Computed values

GGA-PBE gives Al3P2As(010) [Imm2] (5.9 Å film) a CBM depth below vacuum of 5.1 eV.
DFT-LDA gives tetragonal LaC2 [I4/mmm] a V/N of 16 Å3/atom. Measurements on it find a volume of 16.95 Å³/atom (diffraction).
r²SCAN gives chalcopyrite AgGaSe2 [I-42d] a m_e* of 0.10 m_0.
PBE+D3(BJ) predicts that a two-dimensional (2D) nanosheet of ordered SnS1.4Se0.6 [Cm] (1 layer) (remark: doubtful) has a m_e* of 0.36 m_0.
PBE+D3(BJ) predicts that a neutral S vacancy (next to 1 Hf and 2 Ta) in HfTaS2Se2 [Pm] (24-atom cell) has a mean radial displacement of the defect's first coordination shell (positive outward) of 0.413 Å and a maximum change in position of a host atom of 0.448 Å.
GGA-PBEsol predicts that MnFe2Co3P3 [Amm2] has a V/N of 11 Å3/atom.
GGA-PBE predicts that TaVN [P4/nmm] has a DOS within ~0.2 eV of E_F of 0.493 states/eV per atom, a polycrystalline shear modulus in the Voigt-Reuss-Hill approximation of 150.8 GPa, a Young's modulus E in the Hill approximation of 383.1 GPa, an elastic stiffness c11 of 497.5 GPa, an elastic stiffness c12 of 212.8 GPa and an elastic stiffness c13 of 166.5 GPa.
r²SCAN predicts that CuAl2-type AgIn2(101) (6.6 Å film) (remark: doubtful: it includes the strain energy of another functional's geometry) has a specific surface energy of 0.6 J/m2.
r²SCAN gives HfW(100) [Cmmm] (8.3 Å film) (remark: doubtful: it includes the strain energy of another functional's geometry) a specific surface energy of 2.4 J/m2.
LAK gives a Se-for-Te substitution (next to 3 Sb) in GST-124 (GeSb2Te4) [R3m] (1 in 16) (remark: doubtful: it includes the strain energy of another functional's geometry) a ΔE_sub of -0.1 eV.
optB88-vdW gives epsilon-iron monosilicide(001) (6.6 Å film) (remark: doubtful: it includes the strain energy of another functional's geometry) a specific surface energy of 2.5 J/m2.
GGA-PBE gives Mg2Zn(001) [C2/c] (10.0 Å film) a work function of 3.8 eV.